{"compound": "rocksalt CdO", "measured": "volume = 12.94 Å³/atom (diffraction)", "method": "PET-OMat-S (machine-learned potential)", "volume per atom [A^3/atom]": 13.7}
{"compound": "tetragonal Cu2Ag2Ir3", "space_group": "I4mm, No. 107", "method": "DFT (r2SCAN)", "volume per atom [A^3/atom]": 14.4}
{"compound": "tetragonal Mg2SrP2", "space_group": "I4/mmm, No. 139", "method": "B3PW91", "calculated E_gap [eV]": 1.71}
{"compound": "MnTeS2", "space_group": "R-3m", "method": "hybrid DFT (HSE06)", "calculated E_gap [eV]": 0.00}
{"compound": "cubic AlPdCr4S8", "space_group": "F-43m, No. 216", "system": "spin-parallel state", "method": "DFT (PBEsol)", "volume per atom [A^3/atom]": 17.1}
{"compound": "tetragonal Al2NiRu", "space_group": "P4/mmm, No. 123", "system": "+2% biaxial strain parallel to (100)", "method": "DFT (r2SCAN)", "volume per atom [A^3/atom]": 12.8}
{"compound": "tetragonal Ag5TiMg4", "space_group": "P4/mmm, No. 123", "method": "DFT (PBEsol)", "volume per atom [A^3/atom]": 17.4}
{"compound": "D0a Ni3Ta", "system": "-1.5% biaxial strain parallel to (001)", "measured": "unstrained Ni3Ta (Pmmn): volume = 12.34 Å³/atom (diffraction)", "method": "EAM (force field)", "volume per atom [A^3/atom]": 11.8}
{"compound": "monoclinic TiS3", "space_group": "P2_1/m, No. 11", "system": "[100]–[010] shear strain: +1.8%", "measured": "unstrained TiS3 (P21/m): band gap = 1.0 eV", "method": "HSE06+D3", "calculated E_gap [eV]": 1.01}
{"compound": "InF", "system": "nanosheet", "method": "rVV10", "electron affinity χ [eV]": 3.14}
{"compound": "trigonal Ru2SrO6", "space_group": "P-31m, No. 162", "method": "LAK", "volume per atom [A^3/atom]": 13.9}
{"compound": "orthorhombic Zn2PdCu3Ca", "space_group": "Fmm2, No. 42", "system": "+0.8% biaxial strain parallel to (001)", "method": "DFT (r2SCAN)", "ΔE vs. the undeformed cell [meV atom⁻¹]": 1.049, "mean in-plane stress (negative in compression) [GPa]": 1.306}
{"compound": "orthorhombic Al2GaPdIr2Zr3", "space_group": "Amm2, No. 38", "system": "in the Ti3Ir2PdGaAl2 lattice", "method": "MS-PBEl", "electronic density of states near the Fermi level (within about 0.2 eV) [states/eV per atom]": 0.340}
{"compound": "orthorhombic SnSrO3", "space_group": "Pnma, No. 62", "system": "[001]–[010] shear strain: +3.6%", "method": "DFT (r2SCAN)", "orientationally averaged effective hole mass (harmonic average) [m₀]": 1.837, "ΔE vs. the undeformed cell [meV atom⁻¹]": 4.778, "τ [GPa]": 3.205}
{"compound": "NpBi2", "space_group": "Cmce", "method": "DFT (PBEsol)", "ΔH_f [eV per atom]": 0.15}
{"compound": "trigonal Al2Ni3ZnHf2", "space_group": "P3m1, No. 156", "method": "MACE-MPA-0 (machine-learned potential)", "remark": "without LO-TO splitting", "highest-frequency Γ mode without LO–TO splitting [1/cm]": 343}